Calculated properties

crystal & symmetry & system & experiment & theory & result \\
\hline
Ga$_{2}$In$_{2}$P$_{3}$As & R3m & +2% [0001] uniaxial strain & - & GFN1-xTB (tight binding) & volume 24.6 Å³/atom \\
AgCsO & I4/mmm & initial structure: I4/m & volume = 26.96 Å³/atom (diffraction) & PBEsol & volume 26.3 Å³/atom \\
In3AlP2Sb2 & Amm2 & - & - & PBE & volume 29.6 Å³/atom \\
SrCu2O3 & Cmmm & - & - & LDA & lowest optical phonon at the zone centre (negative if imaginary) 120.4 cm⁻¹ \\